DFT results

LDA+U run on potassium uranate (001) in No. 139, 19.8 Å film finished: calculated band gap = 3.09 eV
HISS+SOC run on BiIn3S6 in P21/m finished: calculated band gap = 2.33 eV
DFT-LDA run on ZnHgGe2P3As in P1 finished: calculated band gap = 0.49 eV
r2SCAN meta-GGA run on CaBi2O6 in P-31m, (11-20) surface, 11.1 Å film finished: calculated band gap = 1.18 eV
HSE06 hybrid DFT run on Y₂Ni₆B, (111) thin film, about 9 Å thick (on the ordered crystal's own axes), with La for the outermost Y finished: calculated band gap = 0.00 eV
B1WC run on MgPb₂HgSe₄ in No. 121 finished: calculated band gap = 1.23 eV
HSE12 run on fergusonite gadolinium tantalate (010) in No. 15, 11.0 Å film finished: calculated band gap = 5.85 eV
HSE12 run on GeSi₃ (001) in No. 59, 16.4 Å film, hydrogen-capped finished: calculated band gap = 1.76 eV
optB88-vdW run on K₂PdHg₂Cl₈ in No. 12 finished: calculated band gap = 1.80 eV
DFT (PBEsol) run on H₂V₂O₅ in No. 12 finished: calculated band gap = 0.00 eV [measured: H2V2O5 (C2/m): optical gap 1.2 eV (nanostructure, absorption onset from reflectance)]
r²SCAN+SOC run on Ir₈Pt (101) in No. 139, 13.9 Å film finished: calculated band gap = 0.00 eV
HSE06 hybrid DFT run on KBiSe₂ (112̄0) in No. 160, 6.3 Å film finished: calculated band gap = 1.82 eV [measured: bulk KBiSe2 (R-3m): band gap 1.09 eV (powder, diffuse reflectance)]
DFT (PBEsol) run on sodium hexachloropalladate(IV) in No. 148, 2D slab, 1 layer finished: calculated band gap = 1.94 eV
HISS+SOC run on Pb₂Sn₂HgS₅ in No. 8 finished: calculated band gap = 0.98 eV
HSE03 run on SrMgZn (100) in No. 129, 9.0 Å film finished: calculated band gap = 0.00 eV
r2SCAN meta-GGA run on tricopper silicide (0001) in No. 194, 4.1 Å film finished: calculated band gap = 0.00 eV
HSE06 hybrid DFT run on W₂MoCo₃ in No. 25 finished: calculated band gap = 0.00 eV
HSE06 hybrid DFT run on Y2Sb in P4/nmm, (001) surface, 8.4 Å film finished: calculated band gap = 0.00 eV
HSE06@PBE run on Ge₂Si in No. 141 finished: calculated band gap = 1.02 eV
HISS run on HfZrVTe2Se4 in P1 finished: calculated band gap = 0.00 eV
DD-RSH-CAM run on Y4Cu4O4Se3S in I4mm finished: calculated band gap = 3.04 eV
HSE06 hybrid DFT run on MgHgZn₂Te₄ in No. 82 finished: calculated band gap = 1.71 eV
HSE06 hybrid DFT run on Cs₂MgBr₄ in No. 139 finished: calculated band gap = 4.89 eV
DFT (PBEsol) run on TiTaZnC, (112̄0) thin film, about 9 Å thick (on the ordered crystal's own axes), with Zr for the outermost Ti finished: calculated band gap = 0.00 eV
DFT-LDA run on V₄Al₃ (100) in No. 139, 6.2 Å film finished: calculated band gap = 0.00 eV
DFT-LDA run on W3CrB4 in Imm2, (010) surface, 7.7 Å film finished: calculated band gap = 0.00 eV
HSE06 hybrid DFT run on Cu₂NiO₃ (100) in No. 59, 3.9 Å film (remark: not the ground state) finished: calculated band gap = 1.54 eV
r²SCAN+SOC run on Y₇Pd₂S₂ (010) in No. 44, 22.3 Å film finished: calculated band gap = 0.00 eV
HSE06+D3 run on In₂SeS in No. 31, 2D slab, 1 layer finished: calculated band gap = 2.51 eV
HSE06 hybrid DFT run on Ti5VRh6 in Immm, (001) surface, 18.1 Å film finished: calculated band gap = 0.00 eV
HISS run on TaWSe₄ in No. 51, 2D slab, 2 layers finished: calculated band gap = 0.00 eV
HSE06 hybrid DFT run on Zr₄NiCu (100) in No. 97, 6.5 Å film finished: calculated band gap = 0.00 eV